Simulation summary

## cuprite Cu2O, at 8 GPa
DFT (r2SCAN) results
V/N: 12.2 Å³ per atom
measured: Cu2O (Pn-3m) at ambient pressure: volume 12.97 Å³/atom (diffraction)

## cubic Pd in Fm-3m, cubic, at 6 GPa
AM05 results
V/N: 14.2 Å³ per atom
measured: Pd (Fm-3m) at ambient pressure: volume 14.75 Å³/atom (diffraction)